Computed values

We ran r2SCAN meta-GGA on GeC in P-6m2 and found that its formation energy is 1.6 eV per atom. When SnSi4Ge5 in R3m (-1% biaxial strain in the (0001) plane) is calculated with DFT (PBE), the volume is 23 Å³ per atom. We ran DFT (PBEsol) on Sr2InVS6 in #25 (at 4 GPa) and found that its volume is 22 Å³ per atom. When ilmenite-type magnesium metastannate in #148 is calculated with GLLB-SC, the mean electron effective mass is 0.37 electron masses. When an isolated sheet of ScGe2SbS5 (isotropic in-plane strain of +0.5%) is calculated with DFT (PBE), the mean distance to the nearest neighbour is 2.651 Å, the height between the outermost atoms is 12.42 Å, the shortest distance from Sb to its first shell of neighbours is 2.653 Å and the longest distance from Sb to its first shell of neighbours is 2.909 Å. When CrTiSiN in #160 is calculated with MACE-MPA-0 (machine-learned potential), the shear modulus (Hill average) is 66.20 GPa, the Young's modulus (Hill average) is 171.9 GPa, the elastic constant C11 is 219.5 GPa, the elastic constant C12 is 79.16 GPa, the elastic constant C13 is 104.1 GPa and the elastic constant C33 is 286.1 GPa. We ran DFT (PBE) on SnSi4C5 in #119 (biaxially strained by -1.5% in the (001) plane) and found that its lowest optical phonon at the zone centre (negative if imaginary) is 136.9 cm⁻¹. We ran HSE06 hybrid DFT on 2H-tungsten diselenide in #194 (biaxially strained by -3% in the (0001) plane) (remark: doubtful: the step to a band edge, which was taken from another method's bands, may not hold here) and found that its calculated smallest direct gap is 2.230 eV. In the lab, unstrained WSe2 (P63/mmc) shows a smallest direct gap of 1.69 eV (0 K, reflectance of the A exciton). We ran rSCAN on ScSbSe2Te2 in P-6m2 and found that its density of states within about 0.2 eV of the Fermi level is 0.610 states/eV per atom. When rock-salt lead(II) selenide in #225 (biaxially strained by +0.5% in the (111) plane) is calculated with GFN1-xTB (tight binding), the energy relative to the unstrained cell is 0.347 meV/atom and the mean in-plane stress, positive in tension is 0.436 GPa. We ran PET-MAD-S 1.6 (machine-learned potential) on Zn2PH in #187 (at 2 GPa) and found that its volume is 16 Å³ per atom. When tin(IV) nitride in #220 is calculated with r2SCAN meta-GGA (remark: doubtful), the hole mass (harmonic mean over directions) is 1.327 m_e.